At the DFT (r2SCAN) level, LaZnInGa2 (Imm2, orthorhombic) shows an e-ph coupling constant of 0.249 and a 300 K electron mean free path of 13.70 nm.

According to r2SCAN+rVV10, Ca2PbBr6 (C2/m, monoclinic) (remark: doubtful: it includes the strain energy of another functional's geometry) has a ΔHf of -2.08 eV/atom.

At the OFR2 level, NiSiGe (Pmn21, orthorhombic) shows an atomic volume of 14.3 Å³ per atom.

According to optB88-vdW, LaScSe3 (Pnma, orthorhombic) (remark: doubtful: it includes the strain energy of another functional's geometry) has a ΔHf of -1.98 eV/atom.

At the DFT (r2SCAN) level, Li5H4F (C2/m, monoclinic) shows a lowest zone-center optical phonon frequency (negative if imaginary) of 235.6 1/cm.

According to DFT (r2SCAN), Ti3Mo2Ge3C8 (P3m1, trigonal) (remark: without LO-TO splitting) has a highest-frequency Γ mode without LO–TO splitting of 716 1/cm.

At the hybrid DFT (HSE06) level, YScV2O8 (I-4) (-0.75% biaxial strain in the (001) plane) shows a calculated E_gap of 4.07 eV.

At the DFT (r2SCAN) level, Y2In (P63/mmc, hexagonal) (uniaxial strain ε = -1.2% along [1-100]) shows an atomic volume of 28.3 Å³ per atom. In experiments on unstrained Y2In (P63/mmc), the volume is 28.26 Å³/atom (diffraction).

According to rMGGAC, InMnVH6 (P312, trigonal) (remark: doubtful) has a N(E) within ~0.2 eV of EF of 0.124 states/eV per atom, a spin polarisation in the vicinity of the Fermi level of 56.91 % and a maximum site-projected spin moment of 1.679 μ_B.

According to M05-2X, CsRbK2ZnAs2 (R3m, rhombohedral) has a calculated Eg^dir of 3.144 eV.

At the DFT-PBEsol level, HfZr2MoN4 (P-6m2, hexagonal) shows a N(E) within ~0.2 eV of EF of 0.513 states/eV per atom, a Hill-averaged shear modulus GH of 123.7 GPa, a modulus of elasticity (Hill average) of 324.4 GPa, a second-order elastic constant C11 of 463.2 GPa, a second-order elastic constant C12 of 206.8 GPa and a second-order elastic constant C13 of 178.3 GPa.

According to AM05, Mg4ZnO5 (R-3m) has an atomic volume of 9.5 Å³ per atom.

According to DFT-PBEsol, ScAsO3 (R3m, rhombohedral) has a calculated E_gap of 4.03 eV.

At the DFT-PBEsol level, Hf2Nb2CN3 (Pmmm, orthorhombic) (lattice parameters set to Hf2Zr2CN3 values) shows a N(E) within ~0.2 eV of EF of 0.397 states/eV per atom.

According to DFT-PBEsol, Li5Se (P-62m, hexagonal) has an atomic volume of 16.9 Å³ per atom.

At the hybrid DFT (HSE06) level, Ir4Ga4AlB (C2/m, monoclinic) shows an atomic volume of 14.5 Å³ per atom.